First-principles data

According to PBEsol, BaIrRhO6 (P-31m) has an atomic volume of 15 Å3/atom.

As measured, unstrained K3Li2Nb5O15 (P4bm) has a band gap of 3.2 eV (298 K). According to HSE06, K$_{3}$Li$_{2}$Nb$_{5}$O$_{15}$ (P4/mbm, #127) (under biaxial strain of +3% in the (110) plane) has a calculated minimum vertical band gap of 3.447 eV, a reciprocal of the direction-averaged inverse hole effective mass of 1.914 m_0, a strain energy per atom of 26.52 meV atom⁻¹ and a direction-averaged in-plane stress σ$_{ip}$ (positive for tension) of 10.65 GPa.

At the r2SCAN+D3(BJ) level, C2H4S2 (Pna21) shows an atomic volume of 14 Å3/atom.

According to HSEsol, BaCdAsF (P4/nmm) has a calculated band-gap energy of 1.6 eV.

At the PBEsol level, YGeTaO$_{6}$ (P$\bar{3}$1c, #163) shows an enthalpy of formation of -2.8 eV atom⁻¹.

According to PBEsol, Nb$_{2}$Co$_{2}$SiGe (P$\bar{4}$m2, #115) ([001] axis strained uniaxially by +2.4%) has an atomic volume of 15 Å3/atom.

At the rSCAN level, Sc$_{2}$Hf$_{5}$ZrN$_{8}$ (I4/mmm, #139) (under biaxial strain of -3% in the (110) plane) shows an electronic DOS in a window of about ±0.4 eV centered on the Fermi energy of 0.263 states/eV per atom.

According to r²SCAN, CoPt$_{3}$Ti$_{3}$Al (C222, #21) (keeping the CoAg$_{3}$Ti$_{3}$Al lattice) has a calculated band-gap energy of 0.0 eV.

At the r²SCAN level, Sn$_{2}$Ge$_{3}$C (P3m1, #156) shows a calculated band-gap energy of 0.0 eV.

Experiment gives Zr3O (R-3c) a volume of 17.83 Å³/atom (diffraction). At the PBEsol level, Zr$_{3}$O (P6$_{3}$22, #182) shows an atomic volume of 17 Å3/atom.

According to CHGNet 0.3.0 (machine-learned potential), Nb3Ni4 (I4/mmm) has an atomic volume of 14 Å3/atom.

According to PBEsol, Ag2Sn (Cmcm) has an atomic volume of 19 Å3/atom.